DFT results

crystal & space group & case & functional & remark & top optical phonon [cm⁻¹] & experimental value \\
\hline
Ba3SrNb2O9 & P-3m1 & - & HSE06 & without LO-TO splitting & 846 & - \\
Pb5Se3Te2 & Immm & at 2 GPa & PBEsol & without LO-TO splitting & 144 & - \\
Sr2SnPbSi & Pm & (010)-plane biaxial strain: -2.4% & HSE06 & without LO-TO splitting & 303 & - \\
Na2Cu2SeTe & P-6m2 & - & PET-MAD-S 1.6 (machine-learned potential) & without LO-TO splitting & 232 & - \\
TiNbO4 & I-4m2 & - & PBEsol & without LO-TO splitting & 602 & - \\
Re3Si4 & I4/mmm & at 8 GPa & PBEsol & without LO-TO splitting & 452 & - \\
EuFeCoP2 & I-4m2 & - & PBEsol & without LO-TO splitting & 418 & - \\
beryllium monosulfide (BeS) & P-3m1 & - & HSE06+D3 & without LO-TO splitting & 611 & - \\
dimanganese phosphide (Mn2P) & P4/nmm & - & r2SCAN & not the ground state; doubtful; without LO-TO splitting & 418 & - \\
NiAs-type AuSn & - & (0001)-plane biaxial strain: +1.2% & HSE06 & without LO-TO splitting & 158 & - \\
Hf3S2SeTe3 & R3 & (0001)-plane biaxial strain: -2% & r2SCAN+D3(BJ) & without LO-TO splitting & 291 & - \\
In3Al2P4Sb & R3m & lattice parameters set to In3Al2As4Sb values & r2SCAN & without LO-TO splitting & 401 & - \\
AgAl3As2Se2 & P-4m2 & - & r2SCAN & without LO-TO splitting & 404 & - \\
CdSnPAs & I2_12_12_1 & (100)-plane biaxial strain: -2% & N12 & without LO-TO splitting & 335 & - \\
copper(I) dicyanamide (CuC2N3) & Cmcm & (010) plane strained biaxially by +2%, remaining dimensions unchanged & rVV10 & doubtful: it relaxed to a cell whose proportions differ from the given one's by over 8%; without LO-TO splitting & 2358 & unstrained CuC2N3 (Cmcm): highest zone-centre phonon = 2294 cm⁻¹ (powder, Raman and infrared spectroscopy) \\
PbGe6Si & P3m1 & - & PET-MAD-S 1.6 (machine-learned potential) & without LO-TO splitting & 364 & - \\